Simulation summary

At the BLYP level, Ni6SiSb [P4/mmm] shows a V/N of 12.5 A^3/atom.

At the r²SCAN level, SrEuAg2Cu2Ge4 [C222] shows a V/N of 19.6 A^3/atom.

According to GGA-PBEsol, TiNbPd8 [P4/m] has a V/N of 14.8 A^3/atom.

According to r²SCAN, Ga2ZnY3 [I4/mmm] (I4/mmm-ordered, unlike-pair fraction 56%) has a V/N of 22.6 A^3/atom.

At the BEEF-vdW level, Au3Hf5 [P4/mmm] shows a V/N of 20.5 A^3/atom.

At the PET-OMAD-S (machine-learned potential) level, Sn3Pd2RuMg3 [P-62m] shows a V/N of 18.1 A^3/atom.

According to SevenNet-l3i5 (machine-learned potential), ordered Hf0.25Zr0.75N [C2/m] (uniaxial [100] strain of -0.75%) has a V/N of 12.1 A^3/atom.

At the r²SCAN level, MoW2ZrSi4 [C2/m] shows a V/N of 15.7 A^3/atom.

According to HISS, cubic Hf3N4 [I-43d] (-1.2% uniaxial strain along [111]) has a V/N of 10.6 A^3/atom. Experiment gives unstrained Hf3N4 (I-43d) a volume of 10.75 Å³/atom (diffraction).

According to PET-OMAD-S (machine-learned potential), Mn4Si7 [P-4c2] (-1.6% uniaxial strain along [001]) has a V/N of 11.5 A^3/atom. In the lab, unstrained Mn4Si7 (P-4c2) shows a volume of 12.12 Å³/atom (diffraction).

At the SevenNet-l3i5 (machine-learned potential) level, enargite-type Cu3PSe4 (uniaxial [100] strain of +1%) shows a V/N of 21.0 A^3/atom. When unstrained Cu3PSe4 (Pmn21) is measured, the volume is 20.39 Å³/atom (diffraction).

At the GGA-PBEsol level, Ga4In3P6As [R3m] shows a V/N of 22.7 A^3/atom.